{"formula": "Ge2 Mg6 Si1", "sg": "Immm", "case": "(100) surface, film thickness 4.5 Å", "xc": "HSE", "calculated lowest direct band-gap energy E_dir [eV]": 0.837}
{"formula": "C1 Li1", "sg": "Immm", "case": "(010) surface, film thickness 4.8 Å", "xc": "GGA-PBE", "calculated lowest direct band-gap energy E_dir [eV]": 3.676}
{"formula": "Ag1 Cl2 Cu1", "sg": "P3m1", "case": "(112̄0) surface, film thickness 3.9 Å", "xc": "SevenNet-0 (machine-learned potential)", "surface energy per unit area [J/m^2]": 0.06}
{"formula": "KCl", "case": "(110) film, about 8 Å thick, with Na for the outermost K", "xc": "GGA-PBE", "E_vac − E_CBM [eV]": 2.63}
{"formula": "B20 PtAl", "sg": "P2₁3", "case": "neutral Al-on-Pt antisite (Al_Pt), 32-atom simulation cell, Pt-rich chemical potentials", "xc": "PET-MAD-S 1.6 (machine-learned potential)", "E_f [eV]": 4.12}
{"formula": "CrSiTe3", "sg": "R-3", "case": "sheet, 2 layers", "xc": "HSE", "E_vac − E_CBM [eV]": 4.25}
{"formula": "Mg4ZnO5", "sg": "Immm", "xc": "HSE06@PBE", "calculated lowest direct band-gap energy E_dir [eV]": 5.457}
{"formula": "Cu1 Ni1 Ru1", "sg": "I4mm", "xc": "MACE-MPA-0 (machine-learned potential)", "volume per atom [Å3/atom]": 12.3}
{"formula": "Pd1 S4 Se2 Ta2", "case": "2D slab", "xc": "r²SCAN", "remark": "doubtful", "work function Φ [eV]": 5.36}
{"formula": "C1 Ge7", "sg": "P3m1", "case": "Ga atom occupying a Ge lattice site (Ga_Ge) (site 5 of 7), 14.3% Ga doping", "xc": "GFN1-xTB (tight binding)", "N(E) within ~0.4 eV of E_F [states/eV per atom]": 0.238}
{"formula": "TiCoPd3Si10", "sg": "Cm", "case": "neutral Pd-on-Si antisite (site 9 of 10), 45-atom cell", "xc": "GGA-PBE", "avg. 1NN radial relaxation around the defect (+ outward, − inward) [Å]": 0.062, "maximum host-atom displacement Δr_max [Å]": 0.259}
{"formula": "2H-tungsten(IV) telluride", "case": "2D slab, 1L", "xc": "HSE06@PBE", "E_vac − E_CBM [eV]": 3.14}
{"formula": "Hf1 S1 Te1", "case": "2D slab", "xc": "GGA-PBEsol", "cell length a [Å]": 3.728, "mean distance to the closest neighbouring atom [Å]": 2.635, "thickness between the outermost atoms [Å]": 3.206, "mean nearest-neighbour (NN) distance of tellurium for a coordination number of 3 [Å]": 2.875}
{"formula": "Ge4 N8 Si1 Sn1", "sg": "C2/m", "case": "Sb atom occupying a Ge lattice site (Sb_Ge) (4-fold site), site fraction 1/8", "xc": "PET-OMat-S (machine-learned potential)", "energy of substitution [eV]": 1.74}
{"formula": "Co2 Ni4 P3", "sg": "Amm2", "xc": "PET-OMat-S (machine-learned potential)", "Hill-averaged shear modulus G_H [GPa]": 63.40, "E_VRH [GPa]": 172.7, "highest Γ-point phonon frequency of the simulation cell [cm^-1]": 421.6, "Poisson's ratio (Hill)": 0.362, "polycrystalline longitudinal sound velocity [km s⁻¹]": 6.230, "aggregate shear-wave velocity V_S [km s⁻¹]": 2.897}
{"formula": "Sb2 Se2 Te1", "sg": "R3̄m", "case": "2D slab, 1L", "xc": "PBE+D4", "E_vac − E_CBM [eV]": 4.56}
{"formula": "MoReS4", "sg": "Pm", "case": "sheet, 2 layers", "xc": "rev-vdW-DF2", "N(E) within ~0.2 eV of E_F [states/eV per atom]": 0.504}
{"formula": "Hf2 S2 Se4 Zr1", "sg": "Cm", "case": "2D slab, 1L", "xc": "HSE", "E_vac − E_CBM [eV]": 4.81}
{"formula": "fcc nickel", "xc": "LDA (VWN)", "N(E) within ~0.4 eV of E_F [states/eV per atom]": 1.563, "spin polarization near the Fermi level [%]": -62.50, "largest atomic spin magnetic moment [μ_B]": 0.649, "lab value": "ordered moment = 0.6 μB (fcc, for Ni, 0 K, neutron diffraction)"}
{"formula": "C1 Ge1 Si2", "sg": "P4̄m2", "xc": "PET-OMAD-S (machine-learned potential)", "remark": "doubtful: the cell and its end members may not have kept one structure", "energy of mixing ΔE_mix (reference states: SiC and SiGe, both in space group F4̄3m) [meV/atom]": 370.7}
{"formula": "scheelite-type hafnium germanate", "case": "(001) surface, film thickness 10.5 Å", "xc": "GGA-PBEsol", "mean distance to the closest neighbouring atom [Å]": 1.844, "distance between the top and bottom atomic planes of the slab [Å]": 9.668, "minimum nearest-neighbour distance [Å]": 1.791}
{"formula": "WMo3", "sg": "R-3m", "case": "(0001) surface, 3.6 Å film", "xc": "rSCAN", "calculated band-gap energy [eV]": 0.00}
{"formula": "MnCo2Pd", "sg": "P4mm", "case": "(110) surface, 7.8 Å film", "xc": "GGA-PBE", "net magnetization [μB per atom]": 1.94}
{"formula": "MgO", "case": "(110) film, about 12 Å thick, with Cu for the outermost Mg", "xc": "GGA-PBEsol", "mean distance to the closest neighbouring atom [Å]": 2.051, "thickness between the outermost atoms [Å]": 10.27, "distance from a substituted site to the nearest host atom in the film [Å]": 2.031}
{"formula": "Cd7 Te8 Zn1", "sg": "P3m1", "xc": "bond-order (force field)", "aggregate shear-wave velocity V_S [km s⁻¹]": 1.695, "θ_D^el [K]": 175.6}
{"formula": "Ag1 Li2 Nb1 S4", "sg": "P4̄2m", "case": "Br atom occupying a S lattice site (Br_S), 12.5% Br doping", "xc": "GGA-PBEsol", "cell length a [Å]": 6.156, "length of lattice vector c [Å]": 5.730, "average bond length at the dopant site (4 nearest neighbors) [Å]": 2.774, "volumetric strain based on volume per atom [%]": 1.998}
{"formula": "YAgSi", "sg": "P-62m", "case": "(10-10) surface, 6.0 Å film", "xc": "MACE-MPA-0 (machine-learned potential)", "surface energy per unit area [J/m^2]": 1.43}
{"formula": "KNa4Cl5", "sg": "C2/m", "case": "neutral O interstitial, 30-atom cell", "xc": "r²SCAN", "calculated widest gap in the density of states around E_F [eV]": 3.949, "calculated ε(lowest unoccupied) − ε(highest occupied) [eV]": 3.949}
{"formula": "TaW2N3", "sg": "Amm2", "case": "under -1.5% of biaxial strain in the (100) plane ({0001} on the underlying hexagonal axes)", "xc": "TPSS", "N(E) within ~0.4 eV of E_F [states/eV per atom]": 0.421}
{"formula": "Ga1 Th2", "sg": "I4/mcm", "xc": "LDA (VWN)", "N(E) within ~0.2 eV of E_F [states/eV per atom]": 0.987}
{"formula": "Cu2 Pt1", "sg": "P2₁/m", "case": "(010) surface, film thickness 5.4 Å", "xc": "r²SCAN", "work function Φ [eV]": 4.82}
{"formula": "thortveitite-type indium pyrosilicate", "xc": "SevenNet-0 (machine-learned potential)", "volume per atom [Å3/atom]": 12.4, "lab value": "volume = 11.89 Å³/atom (300 K, diffraction)"}